Computed values

Compound & Symmetry & System & Functional & Remark & Result & expt. \\
\hline
ordered Ge₀.₅Si₀.₅O₂ & No. 14 & +2.25% strain applied along the [001] axis & r2SCAN meta-GGA & - & volume 8.6 Å³ per atom & - \\
lithium nickelate & No. 12 & - & DFT (PBE) & doubtful & density of states within about 0.2 eV of the Fermi level 0.236 states/eV per atom; spin polarisation near the Fermi level 99.53 % & - \\
rock salt rubidium bromide & - & pressurized to 3 GPa & MACE-MPA-0+D3(BJ) (machine-learned potential) & - & volume 34.7 Å³ per atom & RbBr (Fm-3m) at ambient pressure: volume 40.65 Å³/atom (diffraction) \\
ordered In₀.₇₅Ga₀.₂₅As & No. 215 & using the In₃GaSb₄ cell parameters & DFT (PBE) & doubtful & lowest optical phonon at the zone centre (negative if imaginary) 54.42 cm⁻¹ & - \\
FeNiGe₂ & No. 26 & - & WC & - & calculated band gap 0.00 eV & - \\
In₁₀GaSn & No. 5 & - & AM05 & - & density of states within about 0.4 eV of the Fermi level 0.442 states/eV per atom & - \\
CSi₂ & No. 156 & - & DFT (PBE) & - & density of states within about 0.2 eV of the Fermi level 0.190 states/eV per atom & - \\
ordered HgS₀.₅Se₀.₅ & No. 25 & using the Pb₂SSe cell parameters & DFT (PBEsol) & doubtful & density of states within about 0.2 eV of the Fermi level 0.178 states/eV per atom & - \\
ordered In₀.₅Ga₀.₅S₀.₅Se₀.₅ & - & two-dimensional structure & DFT (PBE) & without LO-TO splitting & top optical phonon 286 cm⁻¹ & - \\
ZrW₄N₅ & No. 87 & using the ZrTi₄N₅ cell parameters & DFT (PBE) & doubtful & density of states within about 0.2 eV of the Fermi level 0.345 states/eV per atom & - \\
TaWAl10 & P312 & - & DFT (PBE) & - & volume 15.8 Å³ per atom & - \\
ordered Sn₀.₅Si₁.₅GeC & No. 8 & ε_biax = +1% in the (010) plane & DFT (PBE) & - & volume 16.7 Å³ per atom & - \\
indium(III) nitride & No. 194 & - & r2SCAN+rVV10 & doubtful & shear modulus (Hill average) 49.68 GPa; Young's modulus (Hill average) 136.3 GPa; Poisson's ratio (Hill average) 0.372 & - \\
InGa₅As₆ & No. 146 & - & DFT (PBEsol) & - & energy of formation -0.28 eV per atom & - \\
elpasolite cesium sodium yttrium chloride & - & - & DFT-LDA & - & mean electron mass 1.31 electron masses & - \\
GaScO3 & R3 & - & MACE-MPA-0 (machine-learned potential) & - & elastic constant C44 49.96 GPa; Poisson's ratio (Hill average) 0.282; longitudinal speed of sound in a polycrystal 7.087 km/s; transverse speed of sound in a polycrystal 3.905 km/s; elastic Debye temperature 575.1 K & - \\
CdZnAl4O8 & F-43m & - & MACE-MPA-0+D3(BJ) (machine-learned potential) & - & energy of formation -2.73 eV per atom & - \\
SeI & Aea2 & - & PET-OMAD-S+D3(BJ) (machine-learned potential) & doubtful: it relaxed to a cell whose proportions differ from the given one's by over 8% & volume 28.8 Å³ per atom & - \\
wurtzite gallium(III) phosphide & - & - & DFT (PBE) & - & lowest optical phonon at the zone centre (negative if imaginary) 77.32 cm⁻¹ & - \\
Zn₄Ta₂O₉ & No. 165 & - & r2SCAN meta-GGA & - & lattice constant a 5.183 Å; lattice constant c 14.17 Å; density 7.730 g/cm³; mean distance to the nearest neighbour 1.953 Å; shortest distance from O to its first shell of neighbours 1.896 Å; longest distance from O to its first shell of neighbours 2.312 Å & - \\
half-Heusler ScNiBi & F-43m & - & DFT-LDA & - & volume 19.0 Å³ per atom & - \\
α-cristobalite silicon dioxide & No. 92 & - & r2SCAN meta-GGA & - & calculated smallest direct gap 6.350 eV & SiO2 (P42/mnm): optical gap 8.75 eV (single crystal, 290 K, optical absorption threshold) \\
AuCNS & No. 186 & - & DFT (PBEsol) & - & volume 20.6 Å³ per atom & - \\
cesium strontium bromide & No. 62 & ε_biax = +3% in the (001) plane & SevenNet-0 (machine-learned potential) & - & volume 43.4 Å³ per atom & - \\
Cd₂BiAsTe₆ & No. 157 & - & DFT (PBE) & - & density 6.499 g/cm³; mean distance to the nearest neighbour 2.889 Å; lattice constant a 7.179 Å; lattice constant c 7.294 Å; mean distance from the As site to its 3 nearest neighbours 2.666 Å & - \\
K₃Br₂I & No. 139 & - & DFT (PBEsol) & - & hole mass (harmonic mean over directions) 1.148 m_e & - \\
PtInAl₂ & No. 164 & - & PET-OMAD-S (machine-learned potential) & without LO-TO splitting & top optical phonon 299 cm⁻¹ & - \\
CoNi₂Cu & No. 12 & ε_biax = +1% in the (001) plane & PET-OMat-S (machine-learned potential) & - & volume 11.1 Å³ per atom & - \\
ordered InGa₀.₅Al₀.₅O₃ & No. 146 & ε_biax = +1.5% in the (11-20) plane & HSE06@PBE & - & calculated smallest direct gap 3.722 eV & - \\
TiVMnNi & P4mm & - & DFT (PBEsol) & - & volume 12.2 Å³ per atom & - \\
Li₂Be₂CTe & No. 99 & pressurized to 5 GPa & PBEsol+D3 & - & density of states within about 0.2 eV of the Fermi level 0.155 states/eV per atom & - \\
manganese disilicide & No. 225 & - & revPBE & doubtful: it includes the strain energy of another functional's geometry & energy relative to the I4/mcm structure 163.8 meV/atom & - \\